Simulation summary

Hf₂FeRh (P4/mmm); r2SCAN; volume 16.5 A^3/atom
ZnGeF₆ (Fm3̄m); r2SCAN; volume 13.8 A^3/atom
Ba2MgF6 (P-3m1); r2SCAN; volume 14.3 A^3/atom
CsAl(SeO₄)₂ (C2/m); r2SCAN; volume 16.0 A^3/atom
Sc₈P₃NSe₃ (R3̄m); r2SCAN; volume 19.7 A^3/atom
Ca₃Be₂TiSi₂As₆O₂₀ (P3̄c1); r2SCAN; volume 13.5 A^3/atom [expt.: volume 13.45 Å³/atom (diffraction)]
Mn₂Co (Imma); r2SCAN; volume 12.6 A^3/atom
Pb2NiCl6 (P21/c); r²SCAN+U+rVV10; volume 24.1 A^3/atom
Cs₂Zn₂Si₈O₁₉ (C2); r2SCAN; volume 14.1 A^3/atom
Zr₃PdPt₂ZnGa₂ (Amm2); r2SCAN; volume 17.4 A^3/atom
SrPb₅S₆ (C2/m); r²SCAN+rVV10; volume 26.4 A^3/atom
MnSO₄ (Pmn2₁); r²SCAN+U; volume 11.6 A^3/atom [expt.: MnSO4 (Cmcm): volume 12.09 Å³/atom (diffraction)]
V3Mo3Ru (P21/m); r2SCAN; volume 14.3 A^3/atom
Rb₄Ce₃PuSe₈ (R3̄m); r²SCAN+rVV10; volume 32.6 A^3/atom
Mg₈AgAu₂ (C2/m); r2SCAN; volume 20.9 A^3/atom
In13Sn3 (Amm2); r2SCAN; volume 26.8 A^3/atom
YNi₄Sb₂ (P4₂/mnm); r2SCAN; volume 16.1 A^3/atom
YGa₃Br₆ (P2₁/c); r²SCAN+rVV10; volume 30.8 A^3/atom
Zn₃AsAt₃ (Pm); r²SCAN+rVV10; volume 32.1 A^3/atom
Tc₆PdPt (P6̄m2); r2SCAN; volume 14.3 A^3/atom
Fe₅Ge₃ (Cmcm); r2SCAN; volume 12.8 A^3/atom
Ba₃Sr₇Ca₂ (Cmmm); r2SCAN; volume 57.7 A^3/atom
KFe(HPO₃)₂ (P6₃mc); r²SCAN+U; volume 12.6 A^3/atom
ordered Hf₀.₇₅Zr₀.₂₅C (Pm3̄m); r2SCAN; volume 12.6 A^3/atom